First-principles data

Formula & Space group & Theory & Bulk modulus [GPa] & experiment \\
\hline
BaZnSnBi & I4/mmm & r2SCAN+rVV10 & 39 & - \\
Al5Nb3O12 & P-3c1 & r2SCAN meta-GGA & 197 & - \\
LaVO4 & P21/c & r2SCAN meta-GGA & 105 & bulk modulus 106 GPa (equation of state) \\
AlZn4Cu5 & #164 & r2SCAN meta-GGA & 130 & - \\
Zn2MgO3 & #156 & r2SCAN meta-GGA & 141 & - \\
Ir4B3 & #42 & r2SCAN meta-GGA & 322 & - \\
OsRu5Ti6P6 & #38 & r2SCAN+rVV10 & 245 & - \\
MoBe3N4 & #31 & r2SCAN meta-GGA & 191 & - \\
TiNF & Pmmn & r2SCAN+rVV10 & 84 & - \\
lanthanum tristannide & #63 & DFT-LDA & 64 & LaSn3 (Pm-3m): bulk modulus 51.5 GPa (295 K, from elastic constants of the neutron phonon dispersion) \\
ScSbS3 & #160 & r2SCAN+rVV10 & 40 & - \\
ScFeMgO4 & #160 & r2SCAN+U & 168 & - \\
marcasite-type ruthenium diantimonide & #58 & r2SCAN meta-GGA & 126 & - \\
Al4GaCuW2 & #25 & r2SCAN meta-GGA & 168 & - \\
InTlRh2Nb2Li2 & #115 & r2SCAN+rVV10 & 153 & - \\
Mn5Fe3Si16 & Cm & r2SCAN meta-GGA & 170 & - \\